Computed values

Calculations on Zr₃GeN (space group Cmcm) with r2SCAN meta-GGA yield an average volume per atom of 16.9 Å³/atom.
Calculations on Ag8Ga (space group I4/mmm) with r2SCAN meta-GGA yield an average volume per atom of 17.1 Å³/atom.
With r2SCAN meta-GGA, we obtain for Mg₅Rh₆Te (space group Cmmm) an average volume per atom of 15.0 Å³/atom.
Calculations on KLi₂SnF₈ (space group P1̄) with r2SCAN meta-GGA yield an average volume per atom of 13.8 Å³/atom.
With r2SCAN meta-GGA, we obtain for YAu4Bi (space group F-43m) an average volume per atom of 21.2 Å³/atom.
With r2SCAN meta-GGA, we obtain for GeSi₂As₄ (space group I4̄2m) an average volume per atom of 22.3 Å³/atom.
With r2SCAN meta-GGA, we obtain for SrCaCu4Al2 (space group P-6m2) an average volume per atom of 20.2 Å³/atom.
Calculations on pentanickel tetraphosphide (space group P6₃mc) with r2SCAN meta-GGA yield an average volume per atom of 11.9 Å³/atom. When Ni5P4 (P63mc) is measured, the volume is 12.20 Å³/atom (293 K, diffraction).
With r2SCAN+rVV10, we obtain for Au₅Ge₂Te₇ (space group C2) an average volume per atom of 29.8 Å³/atom.
With r2SCAN meta-GGA, we obtain for Mg₅In₅Ga₂ (space group C2/m) an average volume per atom of 22.0 Å³/atom.
Calculations on La₈MgZn₂ (space group C2/m) with r2SCAN meta-GGA yield an average volume per atom of 32.4 Å³/atom.
Calculations on ZrCo₆Zn₆ (space group Immm) with r2SCAN meta-GGA yield an average volume per atom of 13.1 Å³/atom.
With r2SCAN meta-GGA, we obtain for Rb₂KPu₃O₁₂ (space group R3̄m) an average volume per atom of 17.5 Å³/atom.
With r2SCAN meta-GGA, we obtain for La₂MgPdO₆ (space group R3̄) an average volume per atom of 12.2 Å³/atom.
Calculations on Na₂MgFeF₇ (space group Imma) with r2SCAN+U yield an average volume per atom of 12.4 Å³/atom.
With r2SCAN+U, we obtain for Cs₂AcCo₂O₆ (space group R3̄m) an average volume per atom of 20.8 Å³/atom.
Calculations on HgTeCl (space group C2/m) with r2SCAN+rVV10 yield an average volume per atom of 31.0 Å³/atom.
Calculations on Y₆SnP₂Te₃ (space group C2/m) with r2SCAN+rVV10 yield an average volume per atom of 27.0 Å³/atom.
With r2SCAN meta-GGA, we obtain for Ga₃Al₈ (space group C2/m) an average volume per atom of 16.2 Å³/atom.
With r2SCAN meta-GGA, we obtain for BaPtZn (space group P6₃/mmc) an average volume per atom of 26.1 Å³/atom.
With r2SCAN+rVV10, we obtain for NaOsCl₅ (space group C2/c) an average volume per atom of 24.2 Å³/atom.
Calculations on Sc3In3TiSe8 (space group R-3m) with r2SCAN+rVV10 yield an average volume per atom of 25.3 Å³/atom.
Calculations on double perovskite Sm₂NiMnO₆ with r2SCAN+U yield an average volume per atom of 11.2 Å³/atom.
With r2SCAN meta-GGA, we obtain for AcUN₃ (space group Pm3̄m) an average volume per atom of 16.0 Å³/atom.